Simulation summary

SrMg2As2 (P-3m1) was studied in r²SCAN0, where its calculated energy gap equals 2.92 eV. Within GW (G₀W₀@PBE), w-boron nitride is found to have a calculated energy gap of 6.72 eV. Experiment gives BN (phase not stated) a band gap of 5.9 eV (298 K). Within PBE, GaSc<sub>2</sub>N<sub>3</sub> (P-3m1, #164) is found to have a calculated energy gap of 0.83 eV. NbTiTaN<sub>3</sub> (I4mm, #107) was studied in PW91, where its calculated energy gap equals 0.00 eV. Ge5Si (P3m1) (+2.25% biaxial strain in the (11-20) plane) was studied in PBEsol, where its calculated energy gap equals 0.00 eV. Within PBE, GaAgRuTi (I-4m2, #119) is found to have a calculated energy gap of 0.00 eV. ordered Ge<sub>0.5</sub>Si<sub>0.5</sub>C (R3m, #160) was studied in HSE06@PBE, where its calculated energy gap equals 1.05 eV. Within LDA (VWN), cesium silver indium chloride double perovskite (Fm-3m, #225) is found to have a calculated energy gap of 0.77 eV. Within PBEsol, AuCu2 (Fd-3m) is found to have a calculated energy gap of 0.00 eV. Within rSCAN, Nb<sub>2</sub>BAs (P6<sub>3</sub>/mmc, #194) is found to have a calculated energy gap of 0.00 eV. ordered In<sub>0.5</sub>Al<sub>0.5</sub>P (P3m1, #156) was studied in RPBE, where its calculated energy gap equals 1.45 eV. Experiment gives In0.5Al0.5P (zincblende random alloy, F-43m) a smallest direct gap of 2.6 eV (film, low-temperature optical absorption). fluorite-type barium chloride (external pressure of 4 GPa) was studied in PBEsol, where its calculated energy gap equals 5.50 eV.